MS1 gives BaAgCrTe3 in P21/m (spins ferromagnetic) a calculated band gap Eg of 0.3 eV. rev-vdW-DF2 predicts that ZrOI₂ in R3m (on the lattice of ThOI2) has a calculated band gap Eg of 1.1 eV. GW (G0W0@PBEsol) predicts that B1 cesium fluoride has a calculated band gap Eg of 8.3 eV. In the lab, it shows a band gap of 9.9 eV (rocksalt). PBEsol predicts that Si₂CGe in Cm (-0.75% biaxial strain in the (001) plane) has a calculated band gap Eg of 0.0 eV. HSE06 predicts that PdNiY₂As₂ in Pmc2₁ has a calculated band gap Eg of 0.0 eV. LDA predicts that Zn₄FeTi₅ in P4/mmm has a calculated band gap Eg of 0.0 eV. HSE06 predicts that HfZr6In in Amm2 (-1.6% uniaxial strain along [001]) has a calculated band gap Eg of 0.0 eV. r2SCAN predicts that Ru₅Co₃Ni₂ in Amm2 (Amm2 order with 40% unlike pairs) has a calculated band gap Eg of 0.0 eV. vdW-DF3-opt2 gives Ag₂SrGeS₃Se in P2 a calculated band gap Eg of 0.2 eV. r2SCAN-L gives ordered Mo₀.₅W₀.₅N in P-6m2 (at 20 GPa) a calculated band gap Eg of 0.0 eV. r2SCAN gives MnCd₃S₂Se₂ in R-3m a calculated band gap Eg of 0.0 eV. r2SCAN+D3(BJ) gives Cu₅Ti in F-43m (+1.5% uniaxial strain along [110]) a calculated band gap Eg of 0.0 eV. HSE06 gives stannite copper cadmium tin sulfide (+1% uniaxial strain along [100], other dimensions held) a calculated band gap Eg of 1.2 eV. As measured, unstrained Cu2CdSnS4 (I-42m) has a band gap of 1.38 eV. HSE06 predicts that Ni₂Pd₂TiHf₂Sb₄ in Pm (at 16 GPa) has a calculated band gap Eg of 0.0 eV. HSE06 gives In₅N₂P₂Sb in R3m (at 4 GPa) a calculated band gap Eg of 0.0 eV. sX-LDA predicts that In₂CuAu₂Ag in P3m1 has a calculated band gap Eg of 0.0 eV. PBEsol predicts that Na3Sc3Ga2N6 in P-6 has a calculated band gap Eg of 0.0 eV. LDA gives NiCoPd3Al in P-6m2 (on the lattice of NiAuPd3Al) a calculated band gap Eg of 0.0 eV. r2SCAN gives calcium thiosilicate (Ca₂SiS₄) in P2₁/m a calculated band gap Eg of 2.9 eV. HSE06 gives Ti₃Si₄C₇ in R3m (+2.4% biaxial strain in the (0001) plane, other dimensions held) a calculated band gap Eg of 1.6 eV. HSE06 gives SnSc₄Te₃ in Pm-3m (on the lattice of Sc4GeTe3) a calculated band gap Eg of 0.0 eV. r2SCAN predicts that Nb₁₂TiTa₂ in I4/m has a calculated band gap Eg of 0.0 eV. HISS gives Al₄Nb₂Gd in I4/mmm a calculated band gap Eg of 0.0 eV. HSEsol predicts that Al₃BP₄ in Amm2 has a calculated band gap Eg of 1.6 eV.